Q: What does HSE give for AgCdLaSb2 [No. 156] (+3% shear strain between [11-20] and [1-100])?
A: The lowest optical-branch frequency at the BZ center (negative for an imaginary mode) is 45.05 cm-1.

Q: What does DFT-LDA give for Fe3PdPt2 [No. 123]?
A: The near-Fermi-level density of states (DOS, window half-width ≈ 0.4 eV) is 0.905 states/eV per atom, the spin polarisation in the vicinity of the Fermi level is -40.44 % and the largest local spin magnetic moment μ_spin is 2.828 μ_B.

Task: estimate the HSE result for Ba2H6Zn [No. 164] (+1.2% biaxial strain in the (0001) plane).
Answer: computed Eg 2.43 eV

Task: estimate the HSE06+D3(BJ) result for ordered GeS1.5Se0.5 [No. 8].
Answer: computed Eg 2.54 eV

Q: What does rMS-RPBEl give for Hf2NbCN2 [Imm2]?
A: The computed Eg is 0.00 eV.

Experiment gives unstrained VO2 (Pnma) a volume of 11.21 Å³/atom (diffraction).
Q: What does HSE12s give for paramontroseite VO2 [Pnma] (-2.4% biaxial strain in the (010) plane)?
A: The average volume per atom is 10.2 A^3/atom.

Q: What does PBEsol+DMFT give for Ir5Ru [No. 123]?
A: The max. long-lived d moment (PM state) is 0.104 μ_B, the largest unscreened (instantaneous) d-shell local moment is 1.575 μ_B and the quasi-particle mass in units of the bare band mass is 1.038.

Task: estimate the r²SCAN result for GaN3Sc2 [No. 139] (-1% biaxial strain in the (001) plane).
Answer: lowest optical-branch frequency at the BZ center (negative for an imaginary mode) 70.85 cm-1

Task: estimate the r²SCAN result for NbO4Sc [No. 216] (remark: doubtful).
Answer: harmonic mean of the directional hole effective masses 1.914 m0

Task: estimate the HSE result for ordered In0.5Al0.25Ga0.25Se [No. 1] (+1.6% biaxial strain in the (001) plane).
Answer: computed Eg 0.94 eV

Task: estimate the HSE06+BSE result for Ba3OS2 [No. 164].
Answer: BSE refractive index at 589 nm 2.400

Experiment gives SiS2 (I-42d) a volume of 21.34 Å³/atom (diffraction).
Q: What does DFT-LDA give for CdI2-type SiS2 [P-3m1]?
A: The average volume per atom is 17.4 A^3/atom.

Task: estimate the DFT-LDA result for Ba2AgAu4Sb3 [P-4m2].
Answer: near-Fermi-level density of states (DOS, window half-width ≈ 0.2 eV) 0.288 states/eV per atom

Task: estimate the r²SCAN result for Ba2HgO2Cl2 [C2/m] (on the lattice of Sr2HgO2Cl2).
Answer: mean NN distance 2.449 Å and mean Ba-site bond distance (CN = 3) 2.516 Å

Task: estimate the SevenNet-l3i5 (machine-learned potential) result for ordered Zn2PdGa0.5Al0.5 [No. 187].
Answer: Voigt–Reuss–Hill shear modulus 20.76 GPa, modulus of elasticity (Hill average) 58.69 GPa, C11 150.2 GPa, C12 115.0 GPa, C13 73.99 GPa and C33 193.9 GPa

Q: What does HSE give for FeIrLaSi2 [No. 119]?
A: The lowest optical-branch frequency at the BZ center (negative for an imaginary mode) is 132.4 cm-1.